Simulation summary

Calculations on TiRh2 intermetallic (P63/mmc, #194) with SevenNet-0 (machine-learned potential) yield a volume of 15 A^3/atom. Calculations on δ-Pd2Al3 ((11-20) plane strained biaxially by -1%) with PET-OMat-S (machine-learned potential) yield a volume of 16 A^3/atom. Calculations on Nb2PtAl3 (Cmmm) (+2% biaxial strain in the (001) plane) with HSE06 yield a volume of 16 A^3/atom. Calculations on InAl5As3Bi3 (P3m1, #156) with PET-OMAD-S (machine-learned potential) yield a volume of 28 A^3/atom. Calculations on Hg2Zn3SSe4 (R3m, #160) ((11-20) plane strained biaxially by +1.2%) with Stillinger-Weber (force field) yield a volume of 25 A^3/atom. With r²SCAN, we obtain for Nb5Pd intermetallic (Cmmm, #65) ((010) plane strained biaxially by +1%) a volume of 18 A^3/atom. With r²SCAN, we obtain for Sr3ZnCuO5 (Imm2) a volume of 14 A^3/atom. Calculations on La2BiO2 (I4/mmm) (+0.8% biaxial strain in the (001) plane) with PBEsol yield a volume of 23 A^3/atom. Calculations on In7P6Sb (R3m, #160) with PBEsol yield a volume of 27 A^3/atom. Calculations on In2Ga2S5Se (C2, #5) with SevenNet-l3i5 (machine-learned potential) yield a volume of 22 A^3/atom. With LDA, we obtain for magnesium cadmium mercury selenide (Mg2Cd2HgSe5) (Imm2, #44) a volume of 27 A^3/atom. With optPBE-vdW, we obtain for Ga2AlAs2P (Cm, #8) a volume of 23 A^3/atom. Calculations on In2NAs (P3m1, #156) with LDA yield a volume of 21 A^3/atom. Calculations on Sr4SeTe3 (Cmmm) with mBEEF yield a volume of 37 A^3/atom. Calculations on rubidium cadmium phosphide (Rb4CdP2) (R-3m, #166) with r²SCAN yield a volume of 41 A^3/atom. Calculations on HfZrCoNi intermetallic (Amm2, #38) ((001) plane strained biaxially by -1%) with PBEsol yield a volume of 16 A^3/atom. Calculations on copper hafnium arsenide (CuHf2As3) (P-4m2, #115) with PBEsol yield a volume of 18 A^3/atom. With HSE06+D3(BJ), we obtain for Y2S2BrI (Pmm2) a volume of 30 A^3/atom. Calculations on Sn3Ge2C (I-4m2, #119) (uniaxially strained by -1% along [001]) with PBEsol yield a volume of 24 A^3/atom. With PBEsol, we obtain for TaRhPtCu intermetallic (F-43m, #216) a volume of 14 A^3/atom. With r2SCAN-L, we obtain for MgCu2GeTeSe3 (Cm, #8) a volume of 24 A^3/atom. When AsPO4 (Pnma) is measured, the volume is 12.71 Å³/atom (diffraction). With r2SCAN+rVV10, we obtain for AsPO4 (Cmcm, #63) a volume of 13 A^3/atom. With HSE06, we obtain for Zn2Ga2Sn2Bi5Sb (C2, #5) a volume of 33 A^3/atom. Experiment gives unstrained AlN (P63mc) a volume of 10.43 Å³/atom (diffraction). Calculations on AlN (F-43m) (+0.75% uniaxial strain along [111]) with r²SCAN yield a volume of 10 A^3/atom. Calculations on potassium indium chloride (K2InCl5) (C2, #5) with PBEsol yield a volume of 34 A^3/atom. Calculations on Ca2PtAuP2 (P-6m2) (+4.5% biaxial strain in the (001) plane) with HISS+SOC yield a volume of 22 A^3/atom. With PBEsol, we obtain for cadmium zinc tungsten oxide (CdZn3W4O16) (P2, #3) a volume of 11 A^3/atom. With MACE-MPA-0 (machine-learned potential), we obtain for YZrAu2Ge2 (P3m1) a volume of 20 A^3/atom. With PBEsol, we obtain for Cd5HgSe2Te4 (C2, #5) a volume of 32 A^3/atom. Calculations on hafnium titanium silicide (HfTi3Si2) (P-3m1, #164) with r²SCAN yield a volume of 16 A^3/atom. Calculations on LiGaSTe (I212121, #24) with PBEsol yield a volume of 24 A^3/atom. Calculations on platinum titanium niobium sulfide (PtTiNb2S8) (P3m1, #156) with r2SCAN+D3(BJ)-ATM yield a volume of 20 A^3/atom.